DFT results

tetragonal InPdY2Si4 in P4/mmm | PBE (remark: without LO-TO splitting) | maximum zone-center phonon frequency (no LO-TO splitting): 290 cm⁻¹
trigonal ordered In0.5Ga0.5S in P3m1 | MACE-MPA-0+D3(BJ) (machine-learned potential) | c44: 10.23 GPa | Poisson's ratio from the Hill-averaged bulk and shear moduli: 0.231
Ba2LaSbO6 in Fm-3m | PBE | relative total energy (R-3 phase taken as zero): 12.48 meV atom⁻¹
BaFe2S4 in P6322, -2% uniaxial strain along [11-20] | PBEsol | net magnetization: 0.00 μB/atom
trigonal ordered Cd0.5Zn0.5Se in P3m1, +1% biaxial strain in the (0001) plane | PET-MAD-S 1.6 (machine-learned potential) | volume per atom: 26.0 A^3/atom
monoclinic Mo4S3Se4Te in Pm | PET-OMAD-S+D3(BJ) (machine-learned potential) | volume per atom: 18.2 A^3/atom
CuAu-type BiNa | PBE+D3 (remark: without LO-TO splitting) | maximum zone-center phonon frequency (no LO-TO splitting): 162 cm⁻¹
NbFe6Ge6 in P6/mmm, no spin | r2SCAN+rVV10 (remark: doubtful: it includes the strain energy of another functional's geometry) | relative energy vs. the run started from ferromagnetic order: 671.5 meV per Fe atom
tetragonal MnCuP in P4/nmm | r2SCAN | net magnetization: 0.00 μB/atom
orthorhombic Y2OSe2 in Pnma | MACE-MPA-0+D3(BJ) (machine-learned potential) | lowest optical phonon frequency at Γ (imaginary shown as negative): 28.64 cm⁻¹
SnGeO4 in Pmn21 | PBE | lowest optical phonon frequency at Γ (imaginary shown as negative): 114.0 cm⁻¹
CuAu-ordered silver indium selenide | MACE-MPA-0+D3(BJ) (machine-learned potential) | c44: 13.37 GPa | Poisson's ratio from the Hill-averaged bulk and shear moduli: 0.415 | longitudinal sound velocity vl (polycrystalline): 3.206 km/s | polycrystalline transverse sound velocity: 1.220 km/s | elastic Debye temperature θD: 136.0 K; vs measured: AgInSe2 (I-42d): longitudinal speed of sound = 3.3 km/s (by ultrasonic resonance interference, on a polycrystal); AgInSe2 (chalcopyrite, I-42d): Debye temperature = 138 K (single crystal); AgInSe2 (tetragonal chalcopyrite, I-42d): transverse speed of sound = 1.515 km/s (ceramic, ultrasonic resonance interference)
B2 CoFe in Pm-3m, at 15 GPa | r2SCAN | net magnetization: 2.36 μB/atom; vs measured: CoFe (Pm-3m) at ambient pressure: saturation moment per atom = 2.5 μB (0 K)
V2PAsS6 in Cm | PBE | density of states within about 0.2 eV of the Fermi energy: 0.512 states/eV per atom | electron spin polarization in an energy window around EF: 99.90 % | largest atomic spin magnetic moment: 2.253 μ_B
L12 In3Sc, -3.6% uniaxial strain along [111], other dimensions held | PBE (remark: doubtful) | ⟨vF⟩: 5.711 10⁵ m/s
hexagonal MoTa5N6 in P-6m2, -1.2% biaxial strain in the (0001) plane | vdW-DF-C09 | density of states within about 0.4 eV of the Fermi energy: 0.181 states/eV per atom | strain energy: 7.636 meV atom⁻¹ | half-trace of the in-plane stress tensor (compression negative): -9.664 GPa
cubic PtW2 in Fm-3m, on the lattice of W2Ni | PBEsol | calculated energy band gap: 0.00 eV
β-copper(I) chloride | PBE | lowest optical phonon frequency at Γ (imaginary shown as negative): 35.18 cm⁻¹
monoclinic AlIn5P4As2 in Cm, +3% biaxial strain in the (001) plane | HSE06@PBE | calculated direct band gap: 0.679 eV
tetragonal ordered MgS0.5Se0.5 in P-4m2, -0.8% uniaxial strain along [001] | PBE+D3(BJ) | calculated energy band gap: 2.91 eV
cubic RuAlO3 in Pm-3m | revPBE (remark: not the ground state) | formation energy: -0.91 eV atom⁻¹
hexagonal Zr3Si3N8 in P-6 | PBE | calculated energy band gap: 2.09 eV
Cd3PAs in Pmm2 | PBE (remark: doubtful: it includes the strain energy of another functional's geometry) | formation energy: 0.02 eV atom⁻¹
ice VIII (water), +1% biaxial strain in the (001) plane, other dimensions held | PBE+D3(BJ) | calculated energy band gap: 5.30 eV; vs measured: unstrained H2O (ice, P63/mmc): optical gap = 7.4 eV (ultraviolet absorption edge)